{"formula": "LiF", "sg": "P4_2/mnm, no. 136", "case": "compare: structure", "xc": "DFT-LDA", "V0 (LDA) [A^3/atom]": 9.68, "formation energy in the local density approximation [eV atom⁻¹]": -3.120, "measured": "LiF (Fm-3m): volume = 8.17 Å³/atom (diffraction), formation enthalpy = -616 kJ/mol (298 K)"}
{"formula": "YNi4Cd", "sg": "F-43m, no. 216", "case": "compare: elements", "xc": "DFT-LDA", "V0 (LDA) [A^3/atom]": 13.35, "formation energy in the local density approximation [eV atom⁻¹]": -0.395, "maximum local magnetic moment (LDA) [μ_B]": 0.00}
{"formula": "BaMo3O3N2", "sg": "P-4m2, no. 115", "case": "compare: mixture", "xc": "DFT-LDA", "V0 (LDA) [A^3/atom]": 11.96, "formation energy in the local density approximation [eV atom⁻¹]": -1.864, "maximum local magnetic moment (LDA) [μ_B]": 0.00}
{"formula": "Lu3Pt5Al6", "sg": "Immm, no. 71", "case": "compare: mixture", "xc": "DFT-LDA", "V0 (LDA) [A^3/atom]": 16.50, "formation energy in the local density approximation [eV atom⁻¹]": -1.135}
{"formula": "CuFe3O6", "sg": "R3, no. 146", "case": "compare: mixture", "xc": "DFT-LDA", "V0 (LDA) [A^3/atom]": 8.46, "formation energy in the local density approximation [eV atom⁻¹]": -1.377, "maximum local magnetic moment (LDA) [μ_B]": 1.27}
{"formula": "Hf3Pt4", "sg": "R-3", "case": "compare: elements", "xc": "DFT-LDA", "V0 (LDA) [A^3/atom]": 17.07, "formation energy in the local density approximation [eV atom⁻¹]": -1.097}
{"formula": "V-phase Sc2AlSi2", "case": "compare: elements", "xc": "DFT-LDA", "V0 (LDA) [A^3/atom]": 16.53, "formation energy in the local density approximation [eV atom⁻¹]": -0.794}
{"formula": "Rb2LiAlF6", "sg": "Fm-3m", "case": "compare: structure", "xc": "DFT-LDA", "V0 (LDA) [A^3/atom]": 12.22, "formation energy in the local density approximation [eV atom⁻¹]": -3.435}
{"formula": "PbLuO2F", "sg": "Pnma, no. 62", "case": "compare: mixture", "xc": "DFT-LDA", "V0 (LDA) [A^3/atom]": 15.01, "formation energy in the local density approximation [eV atom⁻¹]": -2.959}
{"formula": "CsRb4F5", "sg": "C2/m", "case": "compare: mixture", "xc": "DFT-LDA", "V0 (LDA) [A^3/atom]": 23.23, "formation energy in the local density approximation [eV atom⁻¹]": -2.804}
{"formula": "ZrCuZn", "sg": "Imma, no. 74", "case": "compare: structure", "xc": "DFT-LDA", "V0 (LDA) [A^3/atom]": 14.79, "formation energy in the local density approximation [eV atom⁻¹]": -0.216, "maximum local magnetic moment (LDA) [μ_B]": 0.00}
{"formula": "TiWC2", "sg": "P6_3/mmc, no. 194", "case": "compare: mixture", "xc": "DFT-LDA", "V0 (LDA) [A^3/atom]": 9.76, "formation energy in the local density approximation [eV atom⁻¹]": -0.627}
{"formula": "NiMnAl2O6", "sg": "R3, no. 146", "case": "compare: mixture", "xc": "DFT-LDA", "V0 (LDA) [A^3/atom]": 8.53, "formation energy in the local density approximation [eV atom⁻¹]": -2.452, "maximum local magnetic moment (LDA) [μ_B]": 2.11}
{"formula": "GdGaAl", "sg": "P-6m2, no. 187", "case": "compare: mixture", "xc": "DFT-LDA", "V0 (LDA) [A^3/atom]": 19.60, "formation energy in the local density approximation [eV atom⁻¹]": -0.617, "maximum local magnetic moment (LDA) [μ_B]": 6.99}
{"formula": "RbLiMgI4", "sg": "I-4, no. 82", "case": "compare: mixture", "xc": "DFT-LDA", "V0 (LDA) [A^3/atom]": 37.62, "formation energy in the local density approximation [eV atom⁻¹]": -1.205}
{"formula": "NaVSiO5", "sg": "C2/c, no. 15", "case": "compare: mixture", "xc": "DFT-LDA", "V0 (LDA) [A^3/atom]": 10.32, "formation energy in the local density approximation [eV atom⁻¹]": -2.710}
{"formula": "ZnPdF6", "sg": "R-3", "case": "compare: mixture", "xc": "DFT-LDA", "V0 (LDA) [A^3/atom]": 11.27, "formation energy in the local density approximation [eV atom⁻¹]": -1.875, "measured": "volume = 12.10 Å³/atom (diffraction)"}
{"formula": "BiF3", "sg": "Fm-3m", "case": "compare: structure", "xc": "DFT-LDA", "V0 (LDA) [A^3/atom]": 11.12, "formation energy in the local density approximation [eV atom⁻¹]": -2.465, "measured": "volume = 12.09 Å³/atom (295 K, diffraction), formation enthalpy = -904 kJ/mol, or -2.34 eV/atom (cubic)"}
{"formula": "Cs2Li5Zn2Cl11", "sg": "R3, no. 146", "case": "compare: mixture", "xc": "DFT-LDA", "V0 (LDA) [A^3/atom]": 24.97, "formation energy in the local density approximation [eV atom⁻¹]": -1.828}
{"formula": "SrAlO(BO3)", "sg": "P2_12_12_1, no. 19", "case": "compare: mixture", "xc": "DFT-LDA", "V0 (LDA) [A^3/atom]": 10.83, "formation energy in the local density approximation [eV atom⁻¹]": -3.205}
{"formula": "NaNbO3", "sg": "Pm-3m, no. 221", "case": "compare: structure", "xc": "DFT-LDA", "V0 (LDA) [A^3/atom]": 12.00, "formation energy in the local density approximation [eV atom⁻¹]": -2.774, "measured": "volume = 12.24 Å³/atom (diffraction); NaNbO3 (rhombic, Pbcm): formation enthalpy = -2.747 eV/atom (298 K)"}
{"formula": "K2PtBr4", "sg": "P4/mmm, no. 123", "case": "compare: mixture", "xc": "DFT-LDA", "V0 (LDA) [A^3/atom]": 30.25, "formation energy in the local density approximation [eV atom⁻¹]": -1.112, "measured": "formation enthalpy = -915.2 kJ/mol (298.15 K, National Bureau of Standards selected thermochemical value)"}
{"formula": "SbBO3", "sg": "Pna2_1, no. 33", "case": "compare: mixture", "xc": "DFT-LDA", "V0 (LDA) [A^3/atom]": 12.65, "formation energy in the local density approximation [eV atom⁻¹]": -2.064}
{"formula": "CaIr4Zn2Ge2", "sg": "I4/mmm, no. 139", "case": "compare: mixture", "xc": "DFT-LDA", "V0 (LDA) [A^3/atom]": 15.33, "formation energy in the local density approximation [eV atom⁻¹]": -0.432}